Simulation summary

| compound | symmetry | system | functional | remark | result | expt. |
|---|---|---|---|---|---|---|
| wurtzite AlN | P63mc | (10-10) surface, 5.4 Å film | DFT-PBE | doubtful: it includes the strain energy of another functional's geometry | γ_surf 2.05 J/m² | - |
| ZrHf₂C₃(001) surface | No. 71 | 19.8 Å thick layer | optB88-vdW | doubtful: it includes the strain energy of another functional's geometry | γ_surf 3.83 J/m² | - |
| Cd₂NF | No. 166 | - | PET-MAD-S 1.6 (machine-learned potential) | - | elastic stiffness coefficient c44 17.70 GPa; Hill-averaged Poisson ratio 0.375; longitudinal sound velocity vl (polycrystalline) 4.229 km/s; polycrystalline shear wave velocity 1.892 km/s; elastic-constant Debye temperature TD 261.4 K | - |
| SnSi₃C₄(112̄0) surface | No. 156 | 8.0 Å thick layer | DFT-PBEsol | - | average nearest-neighbour interatomic distance 1.868 angstrom; film thickness t from the outermost nuclear positions 7.299 angstrom; minimum nearest-neighbour distance 1.748 angstrom | - |
| InGa3AlP5 | R3m | - | DFT-HSE06 | - | calculated Eg (direct) 2.049 eV | - |
| WTi3O8 | Cmmm | V substituting for Ti (site 1 of 2), 1 in 6 | DFT-HSE06 | - | total magnetic moment per cell 5 μB; largest local spin magnetic moment μ_spin 1.572 μB | - |
| GeSi3 | Cmcm | (110) surface, 12.7 Å film, hydrogen-capped | HSE06@PBE | - | valence band maximum below the vacuum level 4.96 eV | - |
| CrS2 | I-42d | (110) surface, 5.4 Å film | DFT-PBE | - | conduction band minimum below the vacuum level 5.72 eV | - |
| TiZrSr₂O₆(100) surface | No. 87 | 5.6 Å thick layer | DFT-PBEsol | - | average nearest-neighbour interatomic distance 2.003 angstrom; film thickness t from the outermost nuclear positions 4.776 angstrom; minimum nearest-neighbour distance 1.764 angstrom | - |
| Al₄Ga | - | (001)-cut slab, t_film ≈ 12 Å, surface ∥ parent {311}_cubic, outermost Al → Tl | DFT (LDA) | - | average DOS within approximately ±0.2 eV of the Fermi level 0.370 states/eV per atom | - |
| MoTiN₂ | No. 187 | - | DFT (LDA) | - | cell volume per atom 9.3 A^3/atom | - |
| Ga₅P₂As₃(100) surface | No. 44 | 5.9 Å thick layer | DFT-r2SCAN | - | calculated energy band gap 0.59 eV | bulk GaAs0.6P0.4 (alloy, F-43m): band gap = 1.91 eV (300 K) |